| Compound | Symmetry | System | Functional | Remark | Result | observed |
|---|---|---|---|---|---|---|
| NbWMn4 | P-3m1 | +3% biaxial strain in the (0001) plane | HSE06 | doubtful: the average over energy may be far from the value at the Fermi level itself, and can even change the other way | mean density of states in a window of roughly ±0.4 eV centred on E_F 0.888 states/eV per atom | - |
| Co10 Fe1 Ni1 | Pmm2, no. 25 | external pressure of 15 GPa | HSE06 | - | mean density of states in a window of roughly ±0.4 eV centred on E_F 0.334 states/eV per atom; spin polarization near E_F -39.79 %; max. atomic spin moment m_s 3.169 Bohr magnetons | - |
| In3 Rh2 Ru1 | P4/mmm, no. 123 | - | GGA-PBEsol | doubtful: the average over energy may be far from the value at the Fermi level itself, and can even change the other way | mean density of states in a window of roughly ±0.4 eV centred on E_F 0.457 states/eV per atom | - |
| VAu4 | C2/m | -2.4% biaxial strain in the (001) plane, other dimensions held | HSE06 | - | mean density of states in a window of roughly ±0.4 eV centred on E_F 0.214 states/eV per atom; max. atomic spin moment m_s 2.508 Bohr magnetons; strain energy per atom 19.90 meV per atom; half-trace of the in-plane stress tensor (compression negative) -8.363 GPa | unstrained VAu4 (I4/m): ordered moment 1 μB (for V, pulsed-field magnetization) |